{"formula": "Ge2 Mg6 Si1", "sg": "Immm, orthorhombic", "xc": "r2SCAN", "ΔH_f [eV/atom]": -0.30}
{"formula": "trigonal yttrium oxyfluoride", "xc": "r2SCAN+rVV10", "ΔH_f [eV/atom]": -4.27, "experiment": "formation enthalpy -1235 kJ/mol (powder, 298 K, oxide melt drop solution calorimetry)"}
{"formula": "calcium copper silicide CaCu2Si", "sg": "P6_3/mmc, hexagonal", "xc": "r2SCAN", "ΔH_f [eV/atom]": -0.35}
{"formula": "strontium niobium oxide Sr22Nb10O47", "sg": "P1, triclinic", "xc": "r2SCANh", "ΔH_f [eV/atom]": -3.12}
{"formula": "CaBi4S7", "sg": "C2/m", "xc": "r2SCAN+rVV10", "ΔH_f [eV/atom]": -0.78}
{"formula": "MoRu8", "sg": "I4/mmm", "xc": "r2SCAN", "ΔH_f [eV/atom]": 0.11}
{"formula": "BaPb(BO3)2", "sg": "R-3", "xc": "r2SCANh", "ΔH_f [eV/atom]": -2.33}
{"formula": "Y2AsTe", "sg": "R-3m", "xc": "r2SCAN", "ΔH_f [eV/atom]": -1.76}